{"formula": "Mg2AgGaSe4", "sg": "I-42m", "case": "(100) surface, 14.9 Å film", "xc": "HISS", "calculated minimum direct band gap [eV]": 2.347}
{"formula": "MnCo₂Ge", "sg": "I4/mmm, No. 139", "xc": "r2SCAN+rVV10", "density of states N(E) averaged over approximately E_F ± 0.4 eV [states/eV per atom]": 0.372, "spin polarization around the Fermi energy [%]": 59.63, "largest on-site spin moment [μ_B]": 3.241, "measured": "MnCo2Ge (Fm-3m): ordered moment = 3.25 μB (for Mn, XMCD)"}
{"formula": "Sc₅PAs₄", "sg": "Immm, No. 71", "xc": "GAM", "remark": "doubtful: it includes the strain energy of another functional's geometry", "ΔH_f [eV atom⁻¹]": -0.79}
{"formula": "ZrTi3Se8", "case": "neutral Ti vacancy in a sheet, 36-atom cell", "xc": "SCAN+rVV10", "vacuum work function [eV]": 6.01}
{"formula": "Ba₃Pd₂Ge₄", "sg": "C2/m, No. 12", "case": "(110) face, t_film = 7.9 Å", "xc": "HSE12s", "remark": "doubtful: it includes the strain energy of another functional's geometry", "γ_surf [J/m²]": 0.71}
{"formula": "diyttrium carbide", "sg": "Fd-3m, No. 227", "xc": "HSE", "remark": "doubtful: it includes the strain energy of another functional's geometry", "ΔH_f [eV atom⁻¹]": -0.41}
{"formula": "Ag₂ZnSnO₄", "sg": "Pc, No. 7", "xc": "r²SCAN", "remark": "doubtful: the gap is so narrow that the bands may be inverted", "m_e* [m₀]": 0.22}
{"formula": "ZrMoS₂Te₂", "sg": "Cm, No. 8", "case": "two-dimensional structure, layer count 1", "xc": "LDA", "density of states N(E) averaged over approximately E_F ± 0.2 eV [states/eV per atom]": 0.824}